sulvanite-type Cu3TaSe4: calculated and measured properties

Band gap
- calculated, HSE06: 2.47 eV
- calculated, RPBE+U: 1.83 eV
- calculated, r2SCAN+rVV10: 1.74 eV
- calculated, WC: 1.57 eV
- calculated, DD-RSH-CAM with spin-orbit coupling: 2.78 eV
- calculated, r²SCAN: 1.78 eV
- calculated, PBE0: 3.26 eV
- calculated, TASK: 2.04 eV
- calculated, LDA: 1.55 eV
- calculated, GGA-PBE: 1.61 eV
- calculated, PBEsol+U: 1.77 eV
- calculated, GGA-PBEsol: 1.55 eV
- calculated, optB88-vdW: 1.58 eV
- calculated, rev-vdW-DF2: 1.61 eV
- measured: 2.43 eV (powder, optical absorption)
- measured: 2.35 eV

Lattice constant a
- calculated, r²SCAN: 5.667 Å
- calculated, GGA-PBE: 5.738 Å
- measured: 5.66 Å (powder, X-ray diffraction)
- measured: 5.662 Å (powder, X-ray diffraction)
- measured: 5.661 Å (single crystal, 298 K, single-crystal X-ray diffraction)
- measured: 5.664 Å (powder)